Crystal & Space group & Case & Functional & Remark & Result & observed \\
\hline
indium aluminum nitride (In3AlN4) & #6 & biaxially strained by -3% in the (001) plane & PBEsol+D3(BJ) & - & effective mass of electrons 0.09 m_0 & - \\
tungsten molybdenum vanadium sulfide (WMo2VS8) & #44 & biaxially strained by -1.2% in the (010) plane & r²SCAN+D3(BJ) & - & longest S bond length in the first coordination shell 2.393 angstrom; out-of-plane strain ε⊥ for the (010) orientation 0.429 % & - \\
magnesium lead fluoride (Mg3PbF8) & #221 & - & PBEsol+D3 & doubtful: the cell is unstable against strain in DFT & C11 213.2 GPa; C12 59.26 GPa; C44 -6.09 GPa & - \\
SiSn & #164 & - & revTPSS & - & average vF 4.960 10⁵ m/s & - \\
Sn2Si4C5Ge & #6 & - & DFT (LDA) & - & electronic DOS in a window of about ±0.4 eV centered on the Fermi energy 0.097 states/eV per atom & - \\
Ti7NbN8 & C2/m & +2% uniaxial strain along [100], other dimensions held & DFT-PBEsol & - & mean NN distance 2.115 angstrom; d_min(N–first shell) 2.096 angstrom; longest N bond length in the first coordination shell 2.178 angstrom & - \\
Sn2SiGeO8 & #47 & - & DFT-PBEsol & - & mean atomic volume 10.5 Å3/atom & - \\
AlB2P3 & #156 & - & DFT-PBE & - & theoretical energy band gap 0.21 eV & - \\
cubic perovskite TiSrO3 & - & biaxially strained by +1.5% in the (001) plane & DFT-PBE & without LO-TO splitting & highest-frequency Γ mode without LO–TO splitting 508 1/cm & unstrained TiSrO3 (cubic perovskite, Pm-3m): highest zone-centre phonon = 546 cm⁻¹ (earlier experimental reports) \\
scandium niobium hydride (ScNbH2) & #47 & +0.8% [100] uniaxial strain & MACE-MPA-0 (machine-learned potential) & without LO-TO splitting & highest-frequency Γ mode without LO–TO splitting 1343 1/cm & - \\
cadmium manganese sulfide (CdMnS2) & #8 & +2.4% [100] uniaxial strain & PBE0 & - & highest spin magnetic moment among all atomic sites 4.460 μ_B & - \\
PTaO4 & #65 & - & DFT-PBEsol & - & formation energy per atom -2.07 eV per atom & - \\
h-BN & #194 & +1.5% (0001) biaxial strain, out-of-plane dimension fixed & r²SCAN+rVV10 & - & total energy per atom referenced to zero strain 13.22 meV atom⁻¹; mean in-plane stress σ∥ (positive = tensile) 15.81 GPa & - \\
Al4PAs3 & Pmm2 & +3% biaxial strain in the (001) plane, other dimensions held & DFT-PBEsol & - & theoretical energy band gap 1.27 eV & - \\
potassium tin chloride (K2SnCl6) & #225 & -1.2% [110] uniaxial strain & PW91 & - & mean atomic volume 29.6 Å3/atom & unstrained K2SnCl6 (Fm-3m): volume = 27.64 Å³/atom (diffraction) \\
SrPbTi2O6 & Pmm2 & - & hybrid DFT (HSE06) & - & theoretical energy band gap 3.84 eV & Pb0.5Sr0.5TiO3 (alloy): optical gap = 3.55 eV (film) \\